| Compound | Space group | Case | Theory | Atomic volume [Å^3/atom] | experiment |
|---|---|---|---|---|---|
| cubic tungsten | Pm-3n | (001) biaxial strain, ε = +1.5% | GFN1-xTB (tight binding) | 18.2 | unstrained W (Pm-3n): volume 16.42 Å³/atom (diffraction) |
| rhombohedral bismuth scandate | R3c | - | HSE | 13.9 | BiScO3 (C2): volume 13.73 Å³/atom (diffraction) |
| tetragonal Co1 Ni1 Si2 Zr1 | I-4m2 | [001] axis strained uniaxially by -1% | r²SCAN | 13.5 | - |
| cubic O6 P1 Ra2 Y1 | Fm-3m | - | GGA-PBEsol | 13.2 | - |
| tetragonal As1 Ga4 P1 Sb2 | I-4 | [100] axis strained uniaxially by +0.5% | B3LYP | 26.2 | - |
| Cs3SO4H | P-43m | - | r²SCAN | 23.8 | - |
| cubic Ag1 Mg1 Pt1 Zr1 | F-43m | - | GGA-PBEsol | 17.6 | - |
| triclinic Al1 Ga1 Li2 S3 Se1 | P1 | - | GGA-PBEsol | 20.4 | - |